[hybrid DFT (HSE06)] ZrS2 [Pbca]: calculated E_g (direct) = 1.827 eV
[HSEsol] La2Pt [I4/mcm]: volume per atom = 28.6 Å3/atom
[HISS+SOC] Zr3Si3N8 [R-3m] (remark: without LO-TO splitting): highest-frequency Γ mode without LO–TO splitting = 947 cm⁻¹
[DFT (PBEsol)] Cu2Al2S3Te [C2]: incompressibility = 80 GPa
[DFT (r2SCAN)] BaCaAs2 [P-6m2, No. 187], +2% uniaxial strain along [1-100], other dimensions held: calculated energy gap = 0.22 eV
[DFT (r2SCAN)] LiCu2VSe4 [P-42m, No. 111] (remark: doubtful): electron effective mass = 2.67 m_0
[AM05] Zr2ZnC [P6_3/mmc, No. 194]: electronic DOS in a window of about ±0.2 eV centered on the Fermi energy = 0.782 states/eV per atom
[PBEsol+SOC] FeIn [P4/mmm, No. 123]: electronic DOS in a window of about ±0.2 eV centered on the Fermi energy = 1.281 states/eV per atom, maximum local spin moment = 2.110 μB, maximum absolute site-resolved orbital moment m_orb = 0.104 μB
[PBEsol+D3(BJ)] InGaN2 [P-4m2], at 20 GPa: calculated energy gap = 0.73 eV [lab value: In0.5Ga0.5N (alloy, wurtzite, P63mc): band gap = 1.75 eV (film, 295 K, optical absorption)]
[DFT (r2SCAN)] Fe5Ga [Cmmm, No. 65]: calculated energy gap = 0.00 eV
[DFT (r2SCAN)] InAl2AsP2 [P3m1, No. 156]: theoretical density = 3.680 g/cm3, mean distance to the closest neighbouring atom = 2.405 Å, a-axis lattice constant = 4.021 Å, cell parameter along the c axis = 9.850 Å, average P-site bond length (4 nearest neighbors) = 2.444 Å
[PET-OMAD-S (machine-learned potential)] YSc2InN [P4/mmm, No. 123]: volume per atom = 18.7 Å3/atom